Formula & Space group & System & Functional & Remark & Volume [Å³/atom] & lab value \\
\hline
monoclinic CrPd$_{2}$ & P2$_{1}$/m, monoclinic & (001) in-plane biaxial strain of +2.4% & PET-OMat-S (machine-learned potential) & - & 15.3 & - \\
orthorhombic AgCuLi$_{5}$ & Imm2, orthorhombic & - & PBEsol & - & 15.3 & - \\
rhombohedral chromium hexafluoride & R$\bar{3}$, rhombohedral & (11$\bar{2}$0) in-plane biaxial strain of -0.75% & rev-vdW-DF2 & doubtful: two programs disagree under rev-vdW-DF2 & 12.6 & - \\
AuCu3Sn4 & C2/m & - & PET-MAD-S 1.6 (machine-learned potential) & - & 19.8 & - \\
orthorhombic tungsten monoboride & - & +0.8% [010] uniaxial strain & r²SCAN & - & 10.4 & unstrained WB (I41/amd): volume 10.27 Å³/atom (diffraction) \\
monoclinic ClSbSe & Pm, monoclinic & - & PET-OMAD-S+D3(BJ) (machine-learned potential) & - & 26.8 & - \\
rhombohedral ordered Na$_{0.5}$Li$_{0.5}$SnCl$_{3}$ & R3, rhombohedral & - & PBEsol & - & 26.1 & - \\
V4W & I4/m & - & HSE06 & - & 13.6 & - \\
FeCo4Pt & P6/mmm & - & r²SCAN & - & 12.0 & - \\
cubic BaHfO$_{6}$ScSr & F$\bar{4}$3m, cubic & - & PBEsol & - & 14.1 & - \\
orthorhombic B$_{2}$Mn$_{4}$TaTi & Amm2, orthorhombic & +0.8% [100] uniaxial strain & PBEsol & - & 10.6 & - \\
Zr5SSe9 & P3m1 & -2% biaxial strain in the (0001) plane & PET-OMat-S+D3(BJ) (machine-learned potential) & - & 23.4 & - \\
CdAl4As2P2S & Pm & +0.75% biaxial strain in the (001) plane & MACE-MPA-0 (machine-learned potential) & - & 22.9 & - \\
triclinic C$_{20}$H$_{10}$N$_{4}$O$_{2}$ & P$\bar{1}$, triclinic & - & PET-OMat-S+D3(BJ) (machine-learned potential) & - & 9.9 & volume 10.30 Å³/atom (296 K, diffraction) \\
hexagonal GeNi$_{6}$Pt & P$\bar{6}$m2, hexagonal & AFM, alternating (0001) planes & PBEsol & - & 11.3 & - \\
trigonal CrMo$_{2}$N$_{4}$Nb & P3m1, trigonal & P3m1 ordering, 9% unlike pairs & SevenNet-0 (machine-learned potential) & - & 10.2 & - \\
YMnFeGe2 & I-4m2, tetragonal & +0.75% biaxial strain in the (001) plane & LDA & - & 15.5 & - \\
tetragonal Hf$_{3}$Si$_{2}$ & P4/mbm, tetragonal & - & N12 & - & 17.5 & - \\
tetragonal Cs$_{2}$MgSnTe$_{4}$ & I$\bar{4}$2m, tetragonal & - & B1WC & - & 37.7 & - \\
rhombohedral Ag$_{3}$Pd$_{3}$Sn$_{2}$ & R3m, rhombohedral & - & PET-MAD-S 1.6 (machine-learned potential) & - & 17.3 & - \\
triclinic Pd$_{4}$TaV$_{3}$ & P$\bar{1}$, triclinic & - & PET-OMAD-S (machine-learned potential) & - & 14.5 & - \\
rhombohedral CaCl$_{6}$In$_{2}$Pb & R3, rhombohedral & - & PET-OMAD-S (machine-learned potential) & - & 31.0 & - \\
alpha-Ga$_{4}$GeO$_{8}$ & C2/m, monoclinic & -3% [010] uniaxial strain & GFN1-xTB (tight binding) & - & 11.6 & unstrained Ga4GeO8 (C2/m): volume 10.84 Å³/atom (diffraction) \\
cubic bismuth monotelluride & Fm$\bar{3}$m, cubic & - & rSCAN & - & 34.0 & volume 33.85 Å³/atom (diffraction) \\
orthorhombic ordered W$_{1.5}$Mo$_{0.5}$Si & Fmm2, orthorhombic & - & r²SCAN & - & 14.4 & - \\
rhombohedral rubidium iodide & R3m, rhombohedral & - & LDA & - & 44.7 & RbI (Fm-3m): volume 49.47 Å³/atom (diffraction) \\
ZrNi2Hg3 & P6/mmm & - & r²SCAN & - & 18.6 & - \\
CuAl2-type NiTa$_{2}$ & - & - & rVV10 & - & 16.0 & volume 15.69 Å³/atom (diffraction) \\
trigonal ytterbium oxysulfide & P$\bar{3}$m1, trigonal & pressure: 6 GPa & SG4 & - & 14.4 & - \\
rhombohedral Br$_{3}$CdNa & R$\bar{3}$, rhombohedral & - & r²SCAN & - & 29.2 & - \\
orthorhombic Ca$_{3}$Y & Cmmm, orthorhombic & pressure: 8 GPa & PBEsol & - & 29.0 & - \\
RuZn7 & Fm-3m & - & PET-OMat-S (machine-learned potential) & - & 14.4 & - \\